First-principles data

BaSiF6 (space group R-3) by r2SCAN+D3(BJ)-ATM → formation enthalpy -3.82 eV per atom; vs experiment: BaSiF6 (R-3m): formation enthalpy -2952 kJ/mol (standard-value table reproduced from Lange's Handbook)
scheelite-type YVO4 (space group I41/a) by optB86b-vdW → volume per atom 11.8 Å³ per atom; vs experiment: YVO4 (I41/amd): volume 13.28 Å³/atom (diffraction)
YRbO2 (space group R-3m) by DFT-PBEsol → volume per atom 19.2 Å³ per atom
MnPd2PtO6 (space group Cmmm), +1.5% (001) biaxial strain, out-of-plane dimension fixed by DFT (r2SCAN) → mean nearest-neighbor separation 2.024 Å, minimum first-shell distance around O 1.961 Å, longest center-to-vertex distance in the O coordination polyhedron 2.145 Å
Cu7Si (space group Fm-3m), [110] axis strained uniaxially by -1% by r2SCAN+rVV10 → volume per atom 11.3 Å³ per atom
TiIr3O8 (space group R-3) by DFT (r2SCAN) → phonon-limited in-plane resistivity ρab at 300 K 39.39 uOhm cm, phonon contribution to the c-axis resistivity at 300 K 81.74 uOhm cm, EPC constant λ 0.360, electronic mean free path ℓ at 300 K 4.187 nm
Zr6AgGa (space group Pm-3) by DFT (r2SCAN) → formation enthalpy -0.19 eV per atom
Sr2GeO4 (space group Ama2), -3% biaxial strain in the (010) plane, other dimensions held by DFT (r2SCAN) → lowest optical phonon frequency at Γ (imaginary shown as negative) 89.62 cm-1, mean electronic dielectric constant ε∞ 3.225, mean long-wavelength refractive index 1.796